Computed values

compound & symmetry & functional & remark & result & measured \\
\hline
SrCaFe2Bi4 & P4mm, #99 & DFT (PBE) & not the ground state & D_calc 8.088 g cm⁻³; mean nearest-neighbour distance 3.022 Å; cell length a 4.506 Å & - \\
NbMnSi2 & Pmn2_1, #31 & DFT (PBEsol) & - & D_calc 6.372 g cm⁻³; mean nearest-neighbour distance 2.410 Å; cell length a 3.800 Å; lattice parameter b 5.804 Å; c-axis lattice parameter 4.821 Å; average distance from the Nb site to its 15 nearest neighbors 2.907 Å & - \\
potassium hexafluorogermanate & P-3m1, #164 & r2SCAN meta-GGA & - & D_calc 3.497 g cm⁻³; mean nearest-neighbour distance 2.032 Å; cell length a 5.610 Å; c-axis lattice parameter 4.614 Å; average distance from the Ge site to its 6 nearest neighbors 1.806 Å & density 3.32 g/cm³, a = 5.62, c = 4.65 Å (Debye-Scherrer X-ray powder diffraction) \\
selenium & Pbam, #55 & PBE+D3(BJ) & - & D_calc 5.952 g cm⁻³; mean nearest-neighbour distance 2.578 Å; cell length a 4.003 Å; lattice parameter b 7.916 Å; c-axis lattice parameter 2.781 Å; closest interatomic contact involving selenium 2.578 Å & Se (phase not stated): density 4.79 g/cm³ (given as specific gravity) \\